First-principles data

- monoclinic WSeS [C2/m], C2/m-ordered, unlike-pair fraction 55%: HSE06+D3 density 8.534 g/cm³, mean distance to the nearest neighbour 2.429 Å, lattice constant a 26.37 Å, lattice constant b 3.205 Å, lattice constant c 5.541 Å, β of the conventional cell 101.4 °
- hexagonal Sn2Ga3PdCd3 [P-62m]: mBEEF (remark: doubtful: it includes the strain energy of another functional's geometry) formation energy -0.07 eV per atom
- tetragonal Fe2VCSn [P4/mmm]: DFT (r2SCAN) (remark: not the ground state) bulk modulus 160 GPa
- tetragonal ZnSr2H6 [I4/mmm]: DFT (r2SCAN) hole mass (harmonic mean over directions) 0.312 m_e
- Nb2Cu5Al [Pmmm]: PET-OMat-S (machine-learned potential) volume 14.2 Å³ per atom
- tetragonal Al4Pt3IrSr2 [P-4m2]: vdW-DF-C09 volume 19.3 Å³ per atom
- trigonal BeCd5Se4Te2 [P3m1]: hybrid DFT (HSE06) theoretical smallest direct gap 1.002 eV
- CoPt7 [Fm-3m], +2% biaxial strain in the (001) plane: DFT-LDA (remark: doubtful) magnetic moment 0.44 μB per atom
- orthorhombic W5Mn [Cmmm], ferromagnetic configuration: DFT (PBEsol) volume 15.0 Å³ per atom
- tetragonal Pd2TiZrSi2 [P-4m2], P-4m2-ordered, unlike-pair fraction 100%: DFT (PBEsol) theoretical band gap 0.78 eV
- triclinic AgSb2F12 [P-1], biaxially strained by +0.8% in the (001) plane: r2SCAN+D3(BJ) lattice constant a 5.117 Å, lattice constant b 5.468 Å, lattice constant c 8.559 Å, density 4.521 g/cm³, mean distance to the nearest neighbour 1.912 Å, shortest distance from Ag to its first shell of neighbours 2.114 Å; vs experiment: AgSb2F12 (P-1): a = 5.224, b = 5.467, c = 8.779 Å (single crystal, single-crystal X-ray diffraction, on the paper's own axes)
- Au12In3Sn [P4/mmm]: DFT (PBEsol) lowest optical phonon at the zone centre (negative if imaginary) 15.95 cm⁻¹
- monoclinic AuAgK2Rb2As2 [Pm], with the lattice vectors of Rb2K2AgAuP2: WC theoretical smallest direct gap 1.071 eV
- rhombohedral AgPd2PtMg4 [R-3m]: PET-OMat-S (machine-learned potential) shear modulus (Hill average) 18.07 GPa, Young's modulus (Hill average) 50.75 GPa, elastic constant C11 144.8 GPa, elastic constant C12 69.80 GPa, elastic constant C13 51.20 GPa, elastic constant C33 158.5 GPa
- rhombohedral FeSc2BaO6 [R-3]: r2SCAN+SOC theoretical band gap 0.59 eV
- tetragonal Ga2Cr5Ti [P-4m2], +3% strain along [100], no Poisson relaxation: DFT-LDA density of states within about 0.2 eV of the Fermi level 0.830 states/eV per atom
- rhombohedral Pd4SrO8 [R-3m]: PBEsol+DMFT largest lasting moment of a d shell in the paramagnet 1.517 μB, largest instantaneous moment of a d shell 1.640 μB
- rhombohedral Mg2Pb2S3Se [R3m]: MACE-MPA-0+D3(BJ) (machine-learned potential) bulk modulus 63 GPa
- LaCoIn5 [P4/mmm]: DFT (r2SCAN) theoretical band gap 0.00 eV
- monoclinic Co4AsP3Se4 [Cm]: DFT (r2SCAN) density 6.563 g/cm³, mean distance to the nearest neighbour 2.285 Å, lattice constant a 9.280 Å, lattice constant b 6.997 Å, lattice constant c 7.255 Å, β of the conventional cell 129.4 °
- triclinic Zn2Ag5 [P-1]: PET-MAD-S 1.6 (machine-learned potential) formation energy -0.02 eV per atom
- Y2Al3Si2 [C2/m], -1.2% biaxial strain in the (100) plane: hybrid DFT (HSE06) theoretical band gap 0.00 eV
- orthorhombic ZnMg2As2 [Ibam], +3% strain along [001], no Poisson relaxation: hybrid DFT (HSE06) (remark: doubtful: the gap is so narrow that the bands may be crossed or inverted) theoretical band gap 0.11 eV
- Fe5Al3 [Im-3m], -1% biaxial strain in the (001) plane: DFT (PBEsol) volume 11.1 Å³ per atom
- trigonal V2MnBaK2O8 [P-3m1], biaxially strained by +1% in the (11-20) plane: EV93 (remark: doubtful) hole mass (harmonic mean over directions) 8.584 m_e
- tetragonal CH4N2S [P-421m]: r2SCAN+D3(BJ) electron effective mass 1.76 electron masses
- cubic AgBC4N4 [P-43m], +1.6% strain along [001], no Poisson relaxation: DD-r2SCANH (remark: doubtful: the step to a band edge, which was taken from another method's bands, may not hold here) theoretical band gap 8.68 eV
- C2H12In2N2 [P21/c]: r2SCAN+D4+SOC (remark: doubtful) hole mass (harmonic mean over directions) 1.897 m_e
- monoclinic Zn4BeMgS6 [Cm]: hybrid DFT (HSE06) density 3.490 g/cm³, mean distance to the nearest neighbour 2.254 Å, lattice constant a 6.566 Å, lattice constant b 11.37 Å, lattice constant c 6.209 Å, β of the conventional cell 90.03 °
- triclinic Rh2FeS4 [P-1], +2% strain along [001], no Poisson relaxation: DFT (r2SCAN) magnetic moment 0.00 μB per atom
- rhombohedral Ga4V8BC3 [R3m], biaxially strained by -1.6% in the (0001) plane: PET-MAD-S 1.6 (machine-learned potential) volume 11.7 Å³ per atom
- Ba4Rh2AgAuN2 [P4/mmm], P4/mmm order with 100% unlike pairs: hybrid DFT (HSE06) (remark: doubtful: it includes the strain energy of another functional's geometry) energy relative to the I4/mmm order -0.115 meV/atom